Simulation summary

We ran GW (G0W0 from PBE) on rhombohedral B2NP in No. 160 and found that its computed smallest direct gap is 2.386 eV.

When MoWO6 in P4mm is calculated with r²SCAN (remark: doubtful), the hole mass (harmonic mean over directions) is 1.599 m_e.

When thortveitite-type In2Ge2O7 in No. 12 is calculated with PET-OMat-S (machine-learned potential), the volume is 13.5 Å³/atom. As measured, In2Ge2O7 (C2/m) has a volume of 12.73 Å³/atom (300 K, diffraction).

We ran PBE on orthorhombic CaCdAsI in No. 25 (remark: without LO-TO splitting) and found that its highest zone-center phonon frequency is 226 cm-1.